Computed values

CuTaS3 in Pnma; HSE; calculated least direct gap 1.18 eV [experiment: optical gap 1.0 eV (roughly, at an unstated temperature, by diffuse reflectance, on a powder)]
Li2BaTiS4 in I-42m; HSE; calculated least direct gap 3.18 eV
pyrochlore cadmium pyrotantalate; HSE; calculated least direct gap 4.10 eV
CaBiO2Cl in P21/m; HSE; calculated least direct gap 4.96 eV
disilver sulfide (Ag2S) in Cmcm; HSE; calculated least direct gap 2.11 eV [experiment: Ag2S (P21/c): band gap 1.14 eV]
Li2SnTeO6 in Pnn2; HSE; calculated least direct gap 4.28 eV [experiment: band gap 4.0 eV]
PbHfO4 in P2/c; r2SCAN+rVV10; calculated least direct gap 2.29 eV
Cs2BiCl4F in P4/mmm; r2SCAN+rVV10; calculated least direct gap 3.39 eV
CsMoO2F3 in Imma; HSE; calculated least direct gap 5.17 eV
beryllium orthosilicate (Be2SiO4) in P21/c; r²SCAN; calculated least direct gap 7.26 eV [experiment: Be2SiO4 (R-3): band gap 8.5 eV (single crystal, 300 K, estimate from VUV reflection and luminescence excitation spectra)]
hexagonal trisodium antimonide in P63/mmc; HSE; calculated least direct gap 1.04 eV [experiment: band gap 1.1 eV (α)]
Ruddlesden-Popper Rb3Cd2Cl7; HSE; calculated least direct gap 4.52 eV
Tl2Sn2S3 in C2/c; HSE; calculated least direct gap 1.37 eV
Zn2Sb2O7 in Fd-3m; r²SCAN; calculated least direct gap 2.21 eV
Pb2CdO2Cl2 in C2/m; HSE; calculated least direct gap 3.50 eV
dilithium imide (Li2NH) in Pnma; r2SCAN+rVV10; calculated least direct gap 2.89 eV
NaBaSb in P4/nmm; HSE; calculated least direct gap 1.12 eV
K3ScBr6 in R-3; HSE; calculated least direct gap 4.83 eV
zirconium(IV) pyrophosphate (ZrP2O7) in Pnnm; r²SCAN; calculated least direct gap 4.90 eV
SrBe3O4 in P-62c; HSE; calculated least direct gap 5.75 eV
vacancy-ordered double perovskite K2PdCl6 in Fm-3m; r2SCAN+rVV10; calculated least direct gap 1.24 eV
dipotassium tetrafluorozincate (K2ZnF4) in I4/mmm; r2SCAN+rVV10; calculated least direct gap 6.50 eV
TlIrS2 in R-3m; HSE; calculated least direct gap 1.33 eV
CuAu-type copper indium ditelluride; HSE; calculated least direct gap 0.87 eV [experiment: CuInTe2 (chalcopyrite, I-42d): band gap 0.95 eV (298 K)]
Cs2TlYF6 in Fm-3m; HSE; calculated least direct gap 6.30 eV
cadmium dichloride (CdCl2) in Pnnm; HSE; calculated least direct gap 4.23 eV [experiment: CdCl2 (R-3m): band gap 6.4 eV (single crystal, near-normal-incidence reflectance)]
NaLaVO4 in P4/nmm; HSE; calculated least direct gap 3.14 eV
CdSiO3 in R-3; HSE; calculated least direct gap 4.31 eV [experiment: CdSiO3 (P21/c): band gap 5.1 eV (powder, 10 K, synchrotron UV-VUV luminescence excitation edge)]
Y3AlO6 in Cmc21; HSE; calculated least direct gap 6.21 eV
Ba2MgBi2 in Ibam; HSE; calculated least direct gap 1.06 eV
magnesium tellurite (MgTeO3) in R-3; HSE06+D3; calculated least direct gap 4.98 eV; density 4.69 g/cm³; energy above competing phases 39 meV/atom
La2CuNbO6 in P21/c; HSE; calculated least direct gap 2.73 eV